Calculated properties

Calculations on rhombohedral Hg2CaSrO4 (R-3m) with r²SCAN yield a net magnetization of 0.0 μ_B/atom. With RPBE, we obtain for the Pd(111) surface under −0.3% strain at 180 °C a mean d-band energy of -1.74 eV and an energy change of the most favourable swap with the second atomic layer of 0.00 eV. Calculations on hexagonal GaZnNd (P63mc) with GGA-PBEsol yield a mass per unit volume of 7.36 g/cm3 and an electronic density of states at the Fermi level N(EF) of 0.14 per eV per atom. Calculations on trigonal Al6ThTb2 (P-3m1) with r²SCAN yield a mass per unit volume of 6.34 g/cm3, an energy above the lowest-energy combination of other phases of 17 meV per atom and an electronic density of states at the Fermi level N(EF) of 0.46 per eV per atom. With r2SCAN+rVV10, we obtain for BiSBr (Pnma) a computed min. direct gap of 1.56 eV. When BiSBr (Pnma) is measured, the smallest direct gap is 2.25 eV (nanostructure, optical absorption). Calculations on In(OH)3 (R3c) with r²SCAN yield an enthalpy of formation of -1.3 eV/atom. Experiment gives In(OH)3 (Im-3) a formation enthalpy of -895 kJ/mol, or -1.33 eV/atom (298 K). Calculations on the negatively charged NV center with three side-site silicon atoms in diamond strained by (+2%, +2%, 0%) with carbon-13 at 0.5% and silicon-29 at 10% abundance with r2SCAN hyperfine tensors in a cluster-correlation expansion yield a Ramsey coherence time T2* of 3.52 µs and a T2,echo of 2.01 ms. With RPBE, we obtain for the Pt3In overlayer on Re(0001) (−1% strain, 200 °C) an energy change of the most favourable swap with the second atomic layer of 0.89 eV.